When SiO2 (P3221) is measured, the volume is 12.56 Å³/atom (diffraction).
Task: estimate the r2SCAN result for SiO2 in R-3.
Answer: volume 17.9 Å³/atom

Task: estimate the PBE result for full-Heusler Co$_2$VSn.
Answer: density 8.76 g/cm³, energy above competing phases 72 meV/atom, cohesive energy 4.72 eV/atom and states at Fermi level 1.10 per eV per atom

In experiments on NiTa2O6 (P42/mnm), the volume is 11.33 Å³/atom (diffraction).
Task: estimate the r2SCAN result for trirutile nickel tantalate.
Answer: volume 11.3 Å³/atom

Q: What does r2SCAN+rVV10 give for ZrS$_4$ in Cmmm?
A: The volume is 19.8 Å³/atom.

Q: What does PBEsol against the same mixture give for Cs$_3$InH$_6$ in C2/m (compare: mixture)?
A: The energy in PBEsol above the mixture of its competing phases is 27 meV per atom.

Task: estimate the r2SCAN result for HgSeS$_2$ in C2/c.
Answer: calculated band gap 1.10 eV

Q: What does HSE06 give for FePSe in P2$_1$/c?
A: The calculated least direct gap is 1.20 eV.

In experiments on Ba(OH)2(H2O) (phase not stated), the formation enthalpy is -299 kcal/mol (298 K).
Task: estimate the r2SCAN+rVV10 result for Ba(OH)$_2$·H$_2$O in Pm.
Answer: energy of formation -1.62 eV/atom

Task: estimate the r2SCAN+rVV10 result for MnTa3S6 in P6322.
Answer: largest atomic moment 4.09 μB, magnetisation 0.28 T, size of the spin polarisation at Fermi level 48 % and lead of parallel spins over the best other order 20 meV per magnetic atom

Q: What does r2SCAN give for RbCr(C$_2$O$_4$)$_2$·2H$_2$O in C2/m?
A: The energy of formation is -1.40 eV/atom.

Task: estimate the r2SCAN result for EuZrNbB$_6$ in P6mm.
Answer: bulk modulus 209 GPa

Task: estimate the r2SCAN+U result for AgCoF$_5$ in P2/m.
Answer: largest atomic moment 3.10 μB, magnetisation 0.00 T and lead of parallel spins over the best other order -184 meV per magnetic atom